hybrid DFT (HSE06) predicts that Rb2TiClBr5 in I4mm, #107 has an energy at which optical absorption first reaches 10 per micrometre of 3.126 eV, a spectral reflectance at 589 nm of 11.52 %, an index of refraction at 589 nm of 2.027, an imaginary part of the refractive index at 589 nm of 0.000, an index of refraction at 193 nm of 2.025 and an imaginary part of the refractive index at 193 nm of 0.350. hybrid DFT (HSE06) gives InGa3P2Sb2 in Cmm2 a calculated energy band gap of 0.52 eV. DFT (r2SCAN) predicts that yttrium vanadium selenide (YVSe4) in I41/a, #88 has a directionally averaged hole effective mass (harmonic mean) of 1.135 m_0. DFT-PBEsol gives Ni2Co3In3 in P-62m an electronic DOS in a window of about ±0.2 eV centered on the Fermi energy of 1.073 states/eV per atom, a DOS spin polarization near E_F of -68.55 % and a largest local spin magnetic moment μ_spin of 1.221 Bohr magnetons. DFT (r2SCAN) predicts that BePb3S2Se2 in R3m, #160 has a V/N of 29.9 Å³/atom. r2SCAN+SOC gives Ca2LaYGa4Si4 in C2/m, #12 (on the lattice of Ca2LaYAl4Si4) a calculated energy band gap of 0.00 eV. hybrid DFT (HSE06) predicts that KMgBiI6 in P312 (+0.5% biaxial strain in the (0001) plane) has a lattice strain perpendicular to the (0001) planes of -0.543 %. r2SCAN+D3(BJ) predicts that titanium platinum telluride (TiPtTe4) in P2/m, #10 has an a of 6.048 angstrom, a b lattice parameter of 3.944 angstrom, a lattice constant c of 6.748 angstrom, a ρ_calc of 7.772 g/cm3, an average nearest-neighbour interatomic distance of 2.719 angstrom and a lattice angle β of the conventional cell of 90.49 degrees. DFT (r2SCAN) predicts that Sc3CoIn2 intermetallic in P4/mmm, #123 (at 15 GPa) has an electronic DOS in a window of about ±0.2 eV centered on the Fermi energy of 0.392 states/eV per atom and a DOS spin polarization near E_F of -20.10 %. In the lab, Sr2SnO4 (Cmce) shows an optical gap of 4.6 eV (roughly, at an unstated temperature, by optical absorption). PBEsol0 gives strontium tin oxide (Sr2SnO4) in P42/ncm, #138 a calculated lowest direct band-gap energy E_dir of 5.250 eV and a median optical transition energy of 11.36 eV. DFT (r2SCAN) predicts that titanium niobium vanadium nitride (Ti3Nb2V2N7) in R3m, #160 (at 5 GPa) has a calculated energy band gap of 0.00 eV. When CaMoO4 (tetragonal scheelite, I41/a) is measured, the band gap is 3.79 eV (powder, UV-vis diffuse reflectance). B3PW91 gives calcium molybdenum oxide (CaMoO4) in P4/nbm, #125 a calculated energy band gap of 4.84 eV.